Computed values

| Compound | Symmetry | Case | Functional | Result | measured |
|---|---|---|---|---|---|
| CuSb<sub>2</sub>GaTe<sub>5</sub> | P3m1 | (0001) biaxial strain, ε = +2.4% | PBE+D3(BJ) | a 4.228 angstrom; c-axis length 15.88 angstrom; density 6.853 g/cm3; avg. NN distance r<sub>NN</sub> 2.911 angstrom; shortest Te nearest-neighbour distance 2.770 angstrom; d<sub>max</sub> from Te to its first coordination shell 3.136 angstrom | - |
| orthorhombic perovskite ZrSrO<sub>3</sub> | Pnma | -3% uniaxial deformation along [010] | DFT-r2SCAN | a 5.878 angstrom; unit cell dimension b 7.972 angstrom; c-axis length 5.852 angstrom; density 5.495 g/cm3; avg. NN distance r<sub>NN</sub> 2.166 angstrom; shortest Sr nearest-neighbour distance 2.490 angstrom | ZrSrO3 (Pnma): a = 5.811, b = 8.196, c = 5.791 Å (diffraction, on the paper's own axes); unstrained ZrSrO3 (Pnma): density 5.48 g/cm³ |
| Co<sub>3</sub>Ir<sub>3</sub>MoTa | Amm2 | (010) biaxial strain, ε = -0.75% | DFT-PBEsol | a 4.229 angstrom; unit cell dimension b 5.400 angstrom; c-axis length 9.084 angstrom; density 16.50 g/cm3; avg. NN distance r<sub>NN</sub> 2.549 angstrom; shortest Co nearest-neighbour distance 2.505 angstrom | - |
| IrRu<sub>3</sub> | P-3m1 | (11-20) biaxial strain, ε = +2% | DFT-r2SCAN | a 2.748 angstrom; c-axis length 17.57 angstrom; density 14.55 g/cm3; avg. NN distance r<sub>NN</sub> 2.669 angstrom; shortest Ir nearest-neighbour distance 2.684 angstrom; d<sub>max</sub> from Ir to its first coordination shell 2.824 angstrom | - |
| TcN | P6<sub>3</sub>/mmc | - | DFT-r2SCAN | a 2.797 angstrom; c-axis length 5.655 angstrom; density 9.699 g/cm3; avg. NN distance r<sub>NN</sub> 2.146 angstrom | - |
| BiPb<sub>2</sub>ScO<sub>6</sub> | P4/mmm | - | DFT-PBEsol | a 4.147 angstrom; c-axis length 8.237 angstrom; density 8.959 g/cm3; avg. NN distance r<sub>NN</sub> 2.198 angstrom | - |
| Hf<sub>2</sub>BiKO<sub>6</sub> | Amm2 | (001) biaxial strain, ε = +3% | DFT-PBE | a 8.552 angstrom; unit cell dimension b 5.987 angstrom; c-axis length 5.826 angstrom; density 7.805 g/cm3; avg. NN distance r<sub>NN</sub> 2.161 angstrom; shortest K nearest-neighbour distance 2.884 angstrom | - |
| CuLuO<sub>2</sub> | R-3m | at 1.5 GPa | DFT-r2SCAN | a 3.419 angstrom; c-axis length 17.12 angstrom; density 7.778 g/cm3; avg. NN distance r<sub>NN</sub> 1.920 angstrom | - |
| Sn7Si | P3m1 | - | DFT-r2SCAN | a 4.540 angstrom; c-axis length 14.89 angstrom; density 5.364 g/cm3; avg. NN distance r<sub>NN</sub> 2.746 angstrom; shortest Sn nearest-neighbour distance 2.604 angstrom; d<sub>max</sub> from Sn to its first coordination shell 2.861 angstrom | - |
| ordered SnGe<sub>1.5</sub>Si<sub>0.5</sub>N<sub>4</sub> | Cm | +2.4% uniaxial deformation along [001] | DFT-PBEsol | a 10.29 angstrom; unit cell dimension b 5.951 angstrom; c-axis length 6.146 angstrom; density 6.477 g/cm3; avg. NN distance r<sub>NN</sub> 1.952 angstrom; shortest N nearest-neighbour distance 1.907 angstrom | - |
| ordered Mg<sub>0.5</sub>Zn<sub>0.5</sub>O | Pmn2<sub>1</sub> | +2% uniaxial deformation along [010] | DFT-PBE | a 3.278 angstrom; unit cell dimension b 5.665 angstrom; c-axis length 5.547 angstrom; density 3.923 g/cm3; avg. NN distance r<sub>NN</sub> 1.972 angstrom; shortest O nearest-neighbour distance 1.970 angstrom | - |
| LaYAl2O6 | P4/mmm | - | DFT-PBE | a 3.763 angstrom; c-axis length 7.524 angstrom; density 5.888 g/cm3; avg. NN distance r<sub>NN</sub> 2.026 angstrom | - |
| W<sub>2</sub>Ta<sub>3</sub>C<sub>5</sub> | I4/mmm | (001) biaxial strain, ε = +0.8% | DFT-PBE | a 3.162 angstrom; c-axis length 22.17 angstrom; density 14.54 g/cm3; avg. NN distance r<sub>NN</sub> 2.205 angstrom; shortest W nearest-neighbour distance 2.214 angstrom; d<sub>max</sub> from W to its first coordination shell 2.236 angstrom | - |
| GaAuTe<sub>2</sub> | P4/nmm | - | DFT-PBE | a 4.137 angstrom; c-axis length 11.62 angstrom; density 8.716 g/cm3; avg. NN distance r<sub>NN</sub> 2.888 angstrom; shortest Ga nearest-neighbour distance 2.873 angstrom; d<sub>max</sub> from Ga to its first coordination shell 2.925 angstrom | - |
| WTaSe<sub>4</sub> | P-6m2 | (0001) biaxial strain, ε = +0.5% | PBE+D3(BJ) | a 3.380 angstrom; c-axis length 12.51 angstrom; density 9.134 g/cm3; avg. NN distance r<sub>NN</sub> 2.569 angstrom; shortest Ta nearest-neighbour distance 2.585 angstrom; d<sub>max</sub> from Ta to its first coordination shell 2.585 angstrom | unstrained W0.50Ta0.50Se2 (alloy, CdCl2 type, R-3m): density 8.999 g/cm³ (powder, X-ray density) |
| SnZrPb<sub>2</sub>O<sub>6</sub> | Pmm2 | +1.5% uniaxial deformation along [100] | DFT-r2SCAN | a 4.199 angstrom; unit cell dimension b 5.797 angstrom; c-axis length 5.893 angstrom; density 8.338 g/cm3; avg. NN distance r<sub>NN</sub> 2.113 angstrom; shortest Zr nearest-neighbour distance 2.033 angstrom | - |